Computed values

Compound	Symmetry	System	Functional	Remark	Result	observed
ordered TiMoS2.5Te1.5	P3m1, No. 156	+1.5% uniaxial strain along [1-100]	r2SCAN+D3(BJ)	-	calculated band gap 0.0 eV	-
InSnF5	Immm, No. 71	+1.5% biaxial strain in the (001) plane, other dimensions held	PBEsol	without LO-TO splitting	highest zone-center phonon frequency 553 cm⁻¹	-
Ti2Pt2InBi	I-42d, No. 122	-	PET-MAD-S 1.6+D3(BJ) (machine-learned potential)	-	bulk modulus 130 GPa	-
CsScSe2	R-3m, No. 166	-	r2SCAN	-	mean electron effective mass 0.56 electron masses	-
Ca6Mg2O	Fm-3m, No. 225	-	r2SCAN	without LO-TO splitting	highest zone-center phonon frequency 256 cm⁻¹	-
Hg3Ga3TeSe2I3	P31m	-	rVV10	doubtful: the gap is so narrow that the bands may be inverted	hole mass (harmonic mean over directions) 0.323 m_e	-
GaAl3N3As	P3m1, No. 156	-1.6% biaxial strain in the (0001) plane	r2SCAN	doubtful	energy relative to the unstrained cell 6.231 meV/atom	-
CaScCu2Al2	P-3m1, No. 164	-	HSE06	-	volume 20 Å³ per atom	-
ordered Sn0.25Ge0.75Te	Pm-3m, No. 221	-	PBEsol	-	highest zone-centre vibration of the computed cell 127.7 cm⁻¹	-
Sr2CaNi3Si6	C2/m	-	AM05	-	density of states within about 0.4 eV of the Fermi level 0.366 states/eV per atom	-
Sr3SSe2	Immm	-	HSE06	-	calculated band gap 3.2 eV	-
BaMgBiF	P4/nmm, No. 129	+1% biaxial strain in the (001) plane	r2SCAN	without LO-TO splitting	highest zone-center phonon frequency 267 cm⁻¹	-
In3GaSb4	R-3m	-	r2SCAN	-	density 6.918 g/cm³; mean distance to the nearest neighbour 2.975 Å; lattice constant a 4.261 Å; lattice constant c 41.28 Å; mean distance from the Sb site to its 6 nearest neighbours 3.003 Å	-
CsHF	C2/m	-	PBEsol	-	calculated smallest direct gap 5.696 eV	-
ordered AlAs0.5P0.25Sb0.25	I-4, No. 82	-	PET-OMAD-S+D3(BJ) (machine-learned potential)	-	shear modulus (Hill average) 35.49 GPa; Young's modulus (Hill average) 91.25 GPa; elastic constant C11 102.6 GPa; elastic constant C12 55.33 GPa; elastic constant C13 55.40 GPa; elastic constant C33 101.0 GPa	-
CaBr4	P-1, No. 2	-	PET-MAD-S 1.6 (machine-learned potential)	-	volume 32 Å³ per atom	-
Ni2CuAl	I4/mmm, No. 139	-	HSE06	-	volume 11 Å³ per atom	-
SbPSSe2	Cm, No. 8	-	HSE06+D3(BJ)	-	volume 23 Å³ per atom	-
PbBe7S5Se3	P3m1	-	PET-OMat-S+D3(BJ) (machine-learned potential)	-	formation energy -0.9 eV per atom	-
Si2GeC	P-4m2, No. 115	-	AM05	-	density of states within about 0.4 eV of the Fermi level 0.212 states/eV per atom	-
hcp In	P63/mmc, No. 194	-	BLYP	-	volume 32 Å³ per atom	In (I4/mmm): volume = 26.14 Å³/atom (diffraction)
NaLaZrO4	P4/nmm, No. 129	-	DD-PBE0	-	calculated smallest direct gap 5.869 eV	-
SrIn2O4	Cmcm, No. 63	-	PBEsol	-	formation energy -2.0 eV per atom	-
Be2Cd3STe4	Imm2	at 2 GPa	TASK	-	calculated smallest direct gap 2.280 eV	-
Cs2KRhCl6	Fm-3m, No. 225	-	PBEsol+DMFT	-	calculated band gap 2.3 eV	-
BaRuAs	P4/nmm, No. 129	+2% biaxial strain in the (001) plane	SCAN	-	calculated band gap 0.0 eV	-
K2PbHfTe4	P2/m, No. 10	at 1 GPa	r2SCAN+rVV10	-	volume 33 Å³ per atom	-
YCuZn	Cmcm, No. 63	-	PET-OMAD-S (machine-learned potential)	without LO-TO splitting	highest zone-center phonon frequency 193 cm⁻¹	-
Ruddlesden-Popper Sr2TiO4	I4/mmm, No. 139	+1.2% shear strain between [110] and [001]	rigid-ion Morse (force field)	-	energy relative to the unstrained cell 0.304 meV/atom; shear stress 0.617 GPa	-
ordered AlAs0.25P0.75	P3m1, No. 156	-	r2SCAN+D3(BJ)	-	mean electron effective mass 0.33 electron masses	-
ordered PtTe0.25S0.75	Pm, No. 6	-	rVV10	-	bulk modulus 43 GPa	-
BeHgZn2S4	R3m, No. 160	+1.5% uniaxial strain along [1-100], other dimensions held	PBEsol	-	lowest optical phonon at the zone centre (negative if imaginary) 30.02 cm⁻¹	-